compound & space group & system & experimental value & method & theoretical band-gap energy [eV] \\
\hline
C15b MgLaNi₄ & - & - & band gap = 0 eV (a metal, no gap) & DFT-HSE06 & 0.00 \\
beta-gallium selenide & P6₃/mmc & +2% equibiaxial strain in (101̄0) & unstrained GaSe (hexagonal, P63/mmc): band gap = 2.09 eV & HSE06+D3 & 1.90 \\
BaMgGe & P4/nmm & - & - & HISS & 0.00 \\
layered LiCoO2 & R-3m & - & - & SCAN0 & 5.81 \\
Rb₂PdClF₂Br & Amm2 & - & - & DD-RSH-CAM & 5.79 \\
YCuSn & P6₃mc & at the lattice parameters of ZrCuSn & - & DFT-HSE06 & 0.00 \\
ordered BeGeP₁.₅Sb₀.₅ & C2 & at the lattice parameters of Be₂Ge₂P₃As & - & optB86b-vdW & 0.26 \\
SrAu₂SiSSe₃ & P1 & - & - & DFT-HSE06 & 2.10 \\
Mg2Zn2S3Te & R3m & - & - & DFT-r2SCAN & 0.81 \\
CsBaBi & P4/nmm & - & - & PBE0+SOC & 1.23 \\
BaZrO3 & R-3c & - & BaZrO3 (Pm-3m): band gap = 4.93 eV (powder, diffuse reflectance) & DFT (LDA) & 3.30 \\
Y₂CoGe₃ & Cm & - & - & N12 & 0.00 \\
SrMgCu₂Ga₂ & P3̄m1 & at the lattice parameters of SrMgAu₂Ga₂ & - & DFT-HSE06 & 0.00 \\
RuSn₂ & I4/mcm & -1% equibiaxial strain in (110) & - & DFT-r2SCAN & 0.00 \\
GeAs₂Te₄ & R3̄m & - & - & DFT-HSE06 & 0.47 \\
rhombohedral graphite (carbon) & - & pressurized to 1 GPa & C (diamond, Fd-3m) at ambient pressure: band gap = 5.48 eV (298 K) & vdW-DF-cx & 0.00 \\
Mg3Hf4Zr2N3 & P-1 & - & - & HISS & 0.00 \\
L10 PdCd & - & - & - & DFT-HSE06 & 0.00 \\
ordered In₀.₅Ga₀.₅S & R3m & at the lattice parameters of InGaSe₂ & - & r2SCAN+D3(BJ) & 0.99 \\
ZrOHI & R3̄m & - & - & B1WC & 3.05 \\
L12 ZrIr₃ & - & - & - & DFT-PBEsol & 0.00 \\
Cu₂CdGeSe₂Te₂ & C2 & - & - & DFT-HSE06 & 0.74 \\
MgCd2WN4 & I-42m & - & - & DFT-HSE06 & 2.38 \\
CdSnTeO6 & P312 & on the lattice of CdGeTeO6 & - & r2SCAN0 & 5.29 \\
TaCu & P6̄m2 & - & - & DFT-PBEsol & 0.00 \\
YAlB & Cmcm & - & - & AM05 & 0.00 \\
ordered K₀.₅Rb₀.₅LiTe & P4mm & - & - & GW (G₀W₀@r2SCAN) & 3.98 \\
YNi₃Mn₂ & P6/mmm & - & - & DFT-r2SCAN & 0.00 \\
Li₂HgSnTe₄ & I4̄2m & - & - & DFT-HSE06 & 1.24 \\
dititanium oxide (Ti₂O) & P4₂/mnm & at the lattice parameters of Zr₂O & - & DFT-HSE06 & 0.00 \\
Rb₂Li₂ThO₄ & C2/m & +0.75% equibiaxial strain in (010) & - & DFT-HSE06 & 5.01 \\
Co₂RuSi₂ & I4/mmm & +1% equibiaxial strain in (001) & - & DFT-HSE06 & 0.00 \\